Simulation summary

CsCl-type PdAl, (110) slab, 12.9 Å film / DFT-PBEsol / work function φ: 4.83 eV
In2GaAlN4 (space group P21), neutral Al interstitial, 32-atom cell, from the pure elements / PBE+D3 (remark: doubtful: it includes the strain energy of another functional's geometry) / formation enthalpy: 4.70 eV
Th3Al2 (space group P4/mbm) / DFT-r2SCAN / unit-cell edge length a: 8.595 Å / length of lattice vector c: 3.731 Å [experimental value: a = 8.13, c = 4.22 Å (tetragonal, X-ray diffraction)]
TiS2 (space group P-3m1), sheet, 4 layers / DFT (LDA) / work function φ: 6.09 eV
Hg3SeTe2 (space group I-4m2), (100) slab, 9.0 Å film / DFT-r2SCAN / surface energy: 0.14 J/m²
Sb2Se2Te, neutral Se on the Te site in a sheet, 35-atom cell, from the pure elements / PET-OMAD-S (machine-learned potential) / formation enthalpy: -0.21 eV
anhydrite (CaSO4) (space group Cmcm), (001) surface, 14.0 Å film / PET-OMAD-S (machine-learned potential) / surface energy: 0.35 J/m²
Al2MnCu (space group P4/mmm), (110) slab, 7.9 Å film / DFT-PBEsol / surface energy: 1.74 J/m²
ordered In0.5Ga0.5As (space group P3m1), (11-20) slab, 8.4 Å film / PBE+D3(BJ) / computed E_g (direct): 1.145 eV [experimental value: In0.5Ga0.5As (alloy, F-43m): band gap 0.72 eV (polycrystal, 300 K, direct, n = 5e16 to 2.5e18 cm-3, photoconductivity)]
CoIr3Si4 (space group Pm) / rSCAN / density of states N(E) averaged over approximately E_F ± 0.4 eV: 0.328 states/eV per atom
sulvanite-type Cu3TaS4 / HSEsol / computed band gap: 2.89 eV [experimental value: band gap 2.75 eV (sulvanite)]
MgGa3 (space group P6_3/mmc), neutral Mg on the Ga site, 24-atom cell / DFT-PBEsol (remark: doubtful) / density of states N(E) averaged over approximately E_F ± 0.4 eV: 0.398 states/eV per atom
ordered AlP0.5As0.5 (space group P1) / DFT-PBE / hole conductivity effective mass (directional harmonic mean): 0.285 m_0
CoAs (space group Pnma), Sn substituting for As, 1 in 16 / DFT-PBEsol (remark: doubtful: the average over energy may be far from the value at the Fermi level itself, and can even change the other way) / spin polarization around the Fermi energy: 5.61 %
PdNiGe (space group P4/nmm), (100) slab, 9.0 Å film / DFT-PBE / work function φ: 4.46 eV
SrPbTi2O6 (space group I4mm), substitutional Hf on the Ti site, 1 in 6 / PET-MAD-S 1.6 (machine-learned potential) / substitution energy: -0.76 eV
WS2 (space group P6_3/mmc) / rev-vdW-DF2 / electron effective mass: 0.49 m_0
zinc-blende InBi, (110) slab, 9.5 Å film / DFT-PBEsol / E_vac − E_VBM: 4.15 eV
FeCo4 (space group I4/mmm) / SevenNet-0 (machine-learned potential) / polycrystalline shear modulus in the Voigt-Reuss-Hill approximation: 85.06 GPa / isotropic Young's modulus in the Voigt–Reuss–Hill (VRH) scheme: 217.8 GPa / elastic modulus C11: 279.6 GPa / elastic modulus C12: 74.20 GPa / elastic modulus C13: 135.4 GPa / elastic modulus C33: 237.4 GPa
W3MoS4Se4 (space group P1) / PBE0@PBE / computed largest gap near E_F: 1.908 eV / computed energy gap between occupied and unoccupied states: 1.908 eV
KYC4 (space group C2/m), (010) slab, 9.7 Å film / DFT (LDA) / E_vac − E_VBM: 5.74 eV
GaBAs2 (space group R3m) / HSE06@PBE / computed largest gap near E_F: 1.042 eV / computed energy gap between occupied and unoccupied states: 1.042 eV
Ba2ScTaS6 (space group R-3), (11-20) slab, 14.1 Å film / DFT-PBE / EA: 4.91 eV
Cs2LiVO4 (space group Cmc2_1) / PET-OMAD-S+D3(BJ) (machine-learned potential) / V/N: 17.5 A^3/atom [experimental value: volume 19.02 Å³/atom (diffraction)]